First-principles data

According to HSE06 hybrid DFT, Mo3Ir [Pm-3n] has a theoretical band gap of 0.0 eV. In the lab, it shows a band gap of 0 eV (a metal, no gap).
At the DD-RSH-CAM level, SnSeS [I212121] (1 + 1 superlattice) shows a theoretical band gap of 3.1 eV. In the lab, SnSeS (alloy, P-3m1) shows a band gap of 1.59 eV (nanostructure, diffuse reflectance).
At the HSE06 hybrid DFT level, YPd2SiP [No. 107] shows a theoretical band gap of 0.0 eV.
At the DFT (PBEsol) level, TaNbN2 [No. 25] (2:2 superlattice) shows a theoretical band gap of 0.0 eV.
At the revTPSS level, NbRuCoPt [No. 47] shows a theoretical band gap of 0.0 eV.
According to DD-RSH-CAM, AgFeCl3I [No. 1] has a theoretical band gap of 4.0 eV.
At the r2SCAN meta-GGA level, magnesium tin nitride [No. 8] shows a theoretical band gap of 1.0 eV. Experiment gives MgSnN2 (alloy, Fm-3m) a band gap of 2.3 eV.
According to DFT-LDA, ZnSiAsP [I212121] (1 + 1 superlattice) has a theoretical band gap of 1.1 eV.
At the HSE06 hybrid DFT level, La2Se3 [P21/m] shows a theoretical band gap of 1.3 eV. When La2Se3 (I-43d) is measured, the band gap is 2.3 eV.
According to r2SCAN meta-GGA, ZrIr2Cu [No. 123] has a theoretical band gap of 0.0 eV.
According to r2SCAN+SOC, Mo2B3 [Cmcm] has a theoretical band gap of 0.0 eV.
At the vdW-DF-cx level, HfNbCS [P-6m2] shows a theoretical band gap of 0.0 eV.
At the sX-LDA level, KAlSb [No. 12] shows a theoretical band gap of 0.6 eV.
According to PBEsol+DMFT, Mn2CoNi [No. 65] has a theoretical band gap of 0.0 eV.
At the HSE06 hybrid DFT level, dicobalt carbide [No. 58] shows a theoretical band gap of 0.0 eV.
At the HSE06 hybrid DFT level, AgGa3AsPSe2 [No. 6] (2:2 superlattice) shows a theoretical band gap of 1.3 eV.
According to HSE06 hybrid DFT, Rb2CuP [No. 63] has a theoretical band gap of 1.9 eV.
According to AM05, Y2Ag2SiGe [P-6m2] (1 + 1 superlattice) has a theoretical band gap of 0.0 eV.
According to HSE12s, Cs3RbK2Bi2 [P3m1] has a theoretical band gap of 0.4 eV.
At the HSE06 hybrid DFT level, PtGeO [Pca21] shows a theoretical band gap of 1.9 eV.
According to TASK, MoWIr2Co4 [No. 38] (1:1 superlattice) (remark: doubtful) has a theoretical band gap of 0.0 eV.
According to DD-r2SCANH, SiGeSe2S2 [No. 1] (1:1 superlattice) has a theoretical band gap of 3.5 eV.
At the PBEsol+SOC level, AuAg2S2 [No. 139] shows a theoretical band gap of 0.0 eV.
According to MS-B86bl, Cu2TlInSe4 [No. 82] (1:1 superlattice) has a theoretical band gap of 0.0 eV.
According to HISS, Fe2Co4ZnSi [P4/mmm] (1 + 1 superlattice) has a theoretical band gap of 0.0 eV.
According to rMS-RPBEl, MoSi [No. 62] has a theoretical band gap of 0.0 eV.
At the HSE06 hybrid DFT level, MgZrNi4 [F-43m] shows a theoretical band gap of 0.0 eV.
According to DD-PBE0, Cd2TaN3 [Cmc21] has a theoretical band gap of 2.2 eV.
At the DD-r2SCANH level, Y2CuAgO4 [P-3m1] (2 + 2 superlattice) shows a theoretical band gap of 3.8 eV.
At the HSE06 hybrid DFT level, Ta3FeNi [Cmme] (2 + 2 superlattice) shows a theoretical band gap of 0.0 eV.
According to TASK, MoPdNi2Ge2 [No. 99] has a theoretical band gap of 0.0 eV.
At the HSE06 hybrid DFT level, ScGaInAlN4 [No. 1] (2:2 superlattice) (remark: doubtful: the cells may differ in a second way, such as a distortion that only some of them made, so their differences needn't come from the stated change) shows a theoretical band gap of 3.2 eV.